Calculated properties

According to GGA-PBEsol, cubic Bi4Ge3O12 in No. 220 has a volume of 15.2 Å³ per atom. Experimentally, it has a volume of 15.22 Å³/atom (diffraction).

According to optB88-vdW, orthorhombic ErSi in No. 63 has a volume of 20.9 Å³ per atom. Experiment gives it a volume of 20.52 Å³/atom (diffraction).

At the vdW-DF-cx level, Ba3Tb2P4S16 in Pbcn shows a volume of 24.2 Å³ per atom. When it is measured, the volume is 24.74 Å³/atom (293 K, diffraction).

According to r²SCAN, bcc Na has a volume of 37.7 Å³ per atom. When Na (Im-3m) is measured, the volume is 37.71 Å³/atom (5 K, diffraction).

According to HSE, inverse spinel MgIn2S4 in No. 74 has a volume of 22.1 Å³ per atom. When MgIn2S4 (Fd-3m) is measured, the volume is 21.80 Å³/atom (diffraction).

According to GGA-PBE, alamosite (PbSiO3) has a volume of 15.8 Å³ per atom. As measured, it has a volume of 14.79 Å³/atom (diffraction).

At the BLYP level, 2H-GaS (remark: it relaxed far from the starting structure) shows a volume of 37.9 Å³ per atom. In experiments on it, the volume is 21.57 Å³/atom (diffraction).

At the vdW-DF2 level, monoclinic KEuGeS4 in No. 4 shows a volume of 28.2 Å³ per atom. Experiment gives it a volume of 25.33 Å³/atom (167 K, diffraction).